Calculated properties

Crystal  Symmetry  observed  Theory  Result
BMnW  P4/m, #83  -  r²SCAN  bulk modulus 162 GPa
AgCs2F  R-3m, #166  -  HSE06  calculated minimum direct energy gap 1.90 eV
Ba2CuO4Pd  P21/m, #11  -  r²SCAN  atomic volume 16.9 A^3/atom
PtRb2Se2  Cmc21, #36  -  r²SCAN+rVV10  enthalpy of formation -1.03 eV per atom
iron oxyfluoride (FeOF)  Pmmn, #59  FeOF (tetragonal, P42/mnm): ordered moment = 4.8 μB (for Fe, neutron diffraction)  r²SCAN+rVV10  maximum local magnetic moment 3.83 μB; spontaneous magnetization 0.00 T; energy gain of the FM state over the most stable alternative spin configuration -195 meV per magnetic atom
As2Mo2Sr  I4/mmm, #139  -  r²SCAN  atomic volume 21.1 A^3/atom
YCmBr6  Pn-3, #201  -  r²SCAN+rVV10  enthalpy of formation -2.01 eV per atom
BaCoF4  Cmc21, #36  -  r²SCAN+U  enthalpy of formation -3.29 eV per atom
CoAsS  Pca21  -  PBE  bulk modulus 138 GPa
GaGeYb  P63/mmc, #194  -  r²SCAN  G 37.9 GPa; Young's modulus E 94 GPa
Co8NbS8  Fm-3m, #225  -  PBEsol  net spin moment 0.00 μB/atom
La3Ni8  P-4m2, #115  -  r²SCAN  crystal density 8.12 g/cm^3; cohesive energy (E_coh) 4.66 eV per atom; DOS at the Fermi level 0.753 per eV per atom
Na2CrO4-type lithium cobalt phosphate  -  LiCoPO4 (Pnma): optical gap = 4.6 eV (powder, main absorption edge in diffuse reflectance)  r²SCAN+U  calculated minimum direct energy gap 3.52 eV
I4PdTl2  P21/c, #14  -  r²SCAN+rVV10  net spin moment 0.00 μB/atom
rutile HfO2  P42/mnm  -  HSE06  net spin moment 0.00 μB/atom
ordered Hg0.2Zn0.8Te  I-4, #82  -  HSE06  net spin moment 0.00 μB/atom
α-cristobalite-type beryllium fluoride  -  -  r²SCAN  G 23.4 GPa; Young's modulus E 38 GPa
AlLi2Mn3O8  C2/m, #12  -  r²SCAN+U  atomic volume 9.7 A^3/atom
silver hydrosulfide (AgSH)  Ama2, #40  -  r²SCAN  crystal density 4.38 g/cm^3; ΔE vs. competing phases 9 meV/atom; cohesive energy (E_coh) 2.85 eV per atom
Ag2GeS4Sr  I-42m, #121  -  HSE06  calculated minimum direct energy gap 1.86 eV
NaCuO2  C2/m  -  r²SCAN  net spin moment 0.00 μB/atom
monoclinic copper germanium sulfide  Cc, #9  -  r²SCAN  ΔE vs. competing phases 18 meV/atom; cohesive energy (E_coh) 3.82 eV per atom
O3-potassium chromium disulfide  -  -  derived from spin-polarised G0W0 from HSE06  one-shot GW bandgap correction ΔEg on top of HSE06 0.90 eV
barium digermanide (BaGe2)  C2, #5  -  r²SCAN  net spin moment 0.00 μB/atom